Calculations on C$_{32}$H$_{30}$Si$_2$ (P$\bar{1}$) with r²SCAN+rVV10 shifted to the HSE06 gap yield a refractive index at 589 nm for light polarized at 55° to a of 1.56, a principal refractive index at 589 nm (axis inclined 37° to c) of 1.79 and a refractive index at 589 nm for light polarized at 38° to a of 2.62. With DFT-r2SCAN, we obtain for YRhSbO (P4/nmm) an yttrium 4d density of states at the Fermi energy per eV per yttrium atom of 0.19, a rhodium 4d density of states at the Fermi energy per eV per rhodium atom of 0.87, an antimony 5s density of states at the Fermi energy per eV per antimony atom of 0.005, an antimony 5p density of states at the Fermi energy per eV per antimony atom of 0.50 and an oxygen 2p density of states at the Fermi energy per eV per oxygen atom of 0.049. With DFT-r2SCAN, we obtain for CaNi2B2 (C2/c) a shortest B–B distance of 1.76 Å, a minimum nickel–boron bond distance d$_{min}$ of 2.02 Å and a minimum calcium–boron bond distance d$_{min}$ of 2.69 Å. With DFT-HSE06, we obtain for AgBiOSe (Pca21) a computed bandgap energy of 1.42 eV. When AgBiOSe (P4/nmm) is measured, the band gap is 0.95 eV (powder, diffuse reflectance). With r²SCAN+rVV10, we obtain for Na$_3$LaSc$_2$Te$_6$ (C2/m) a computed smallest valence-to-conduction band separation at the same k-point of 1.78 eV and a computed E$_{gap}$ with SO coupling of 1.00 eV. Calculations on α-SrCN2 (Pnma) with DFT-r2SCAN yield a K/μ of 3.29, a longitudinal sound velocity of 5.01 km s⁻¹, a transverse wave speed c$_T$ of 2.33 km s⁻¹, an average acoustic velocity of 2.62 km s⁻¹, a T$_D$ of 306 K and a theoretical minimum κ$_L$ of 0.82 W m⁻¹ K⁻¹. Calculations on C8HN4O2Rb (P21/c) with r²SCAN+rVV10 yield an electron effective mass m$_n$* (density of states) of 4.4 m_e, an effective density of states in the conduction band at 300 K of 2.3e+20 per cm³, an E$_{CB2}$ − E$_{CB1}$ of 0.00 eV, a hole eff. mass of 6.5 m_e, a hole DOS effective mass of 5.1 m_e and a 300 K effective density of valence-band states N$_V$ of 2.9e+20 per cm³. With r²SCAN+U, we obtain for KPbCrF$_6$ (P$\bar{3}$1c) an ab-plane hole mass of 5.5 m_e and a m$_h$* along c of 4.9 m_e.